With r2SCAN, we obtain for CsCl-type RuSi a volume of 12.4 Å³ per atom.
With r2SCAN, we obtain for C2Hf2NZr (P3m1) a volume of 12.4 Å³ per atom.
With LDA, we obtain for δ-Al3Ni2 a volume of 13.1 Å³ per atom.
With PBE, we obtain for cassiterite (O2Sn) (at 8 GPa) a volume of 12.1 Å³ per atom. In the lab, O2Sn (P42/mnm) at ambient pressure shows a volume of 11.92 Å³/atom (diffraction).
With PBEsol, we obtain for CdS3Zn2 (P3m1) a volume of 21.0 Å³ per atom.
With MACE-MPA-0 (machine-learned potential), we obtain for Si2TaTi (P4/mmm) a volume of 16.4 Å³ per atom.
With LDA, we obtain for hcp Y (at 4 GPa) a volume of 27.7 Å³ per atom. Measurements on Y (P63/mmc) at ambient pressure find a volume of 33.79 Å³/atom (diffraction).
Calculations on alpha-Ca (-1.5% biaxial strain in the (001) plane) with PBE+D3(BJ) yield a volume of 39.7 Å³ per atom. Experimentally, unstrained Ca (Fm-3m) has a volume of 43.93 Å³/atom (298 K, diffraction).
Calculations on MgO4Sr3 (Pm-3m) with SevenNet-l3i5+D3(BJ) (machine-learned potential) yield a volume of 15.6 Å³ per atom.
With PET-OMAD-S (machine-learned potential), we obtain for Cd4SeS3 (P-43m) a volume of 25.5 Å³ per atom.
Calculations on AlN2Sc (R-3m) (-1.6% biaxial strain in the (0001) plane) with LDA yield a volume of 9.2 Å³ per atom.
With PBEsol, we obtain for Ru3Zr (Pm-3m) a volume of 15.0 Å³ per atom.